TaBiSr2O6 (#25), external pressure of 4 GPa; GGA-PBEsol; lattice constant a 3.943 Å; lattice constant b 7.629 Å; lattice constant c 5.216 Å; density 6.997 g/cm³; mean distance to the nearest neighbour 2.074 Å; shortest distance from O to its first shell of neighbours 1.861 Å
ZrSSe, 2D slab, biaxial strain ε_∥ = +1.6%; HSE06@PBE (remark: doubtful); electron affinity 4.57 eV
CrHgSr2S4 (#123), +4.5% shear deformation between [001] and [100]; GGA-PBEsol; mean distance to the nearest neighbour 2.479 Å; shortest distance from Cr to its first shell of neighbours 2.265 Å; longest distance from Cr to its first shell of neighbours 2.266 Å
rock-salt cobaltous oxide; MS2 (remark: not the ground state); net moment 1.29 μB/atom
HfZrO4 (P-4m2), +1% uniaxial strain along [100]; GGA-PBE; computed smallest direct gap 4.281 eV
SnS (Pnma); GGA-PBEsol; longest distance from Sn to its first shell of neighbours 2.676 Å
dicopper tin trisulfide (#8), ordered variant in Cm; GGA-PBEsol; density of states within about 0.4 eV of the Fermi level 0.352 states/eV per atom; energy relative to the Cc order 58.55 meV/atom
cinnabar mercury(II) telluride (#152), using the CdTe cell parameters; DFT-LDA (remark: without LO-TO splitting); top optical phonon 170 cm-1; vs experimental value: HgTe (zinc blende, F-43m): highest zone-centre phonon 116 cm⁻¹ (film, 1.5 K, resonant Raman scattering)
Pb2GaSbO6 (P4/mmm); r2SCAN+rVV10; volume 12.4 Å³/atom
HgCdSe2 (#156); B3PW91; computed band gap 0.00 eV
cubic boron monoarsenide; HSE06+D3(BJ); computed band gap 1.87 eV; vs experimental value: band gap 1.82 eV (cubic (zinc blende), single crystal, 300 K, UV-visible absorption)
CuY2O4 (#139), using the Y2AuO4 cell parameters; GGA-PBEsol (remark: doubtful); density of states within about 0.2 eV of the Fermi level 0.173 states/eV per atom
HfSSe, 2D slab; MACE-MPA-0 (machine-learned potential); mean in-plane Young's modulus of the sheet 68.39 N/m
VNbSi2 (#47); GGA-PBEsol; energy of formation -0.36 eV/atom
WZr2C3 (#139); MACE-MPA-0 (machine-learned potential); volume 12.1 Å³/atom
WTiN (#8), (001) plane strained biaxially by -0.75%; GGA-PBEsol; density of states within about 0.2 eV of the Fermi level 0.363 states/eV per atom; energy relative to the unstrained cell 2.090 meV/atom; mean in-plane stress, positive in tension -3.704 GPa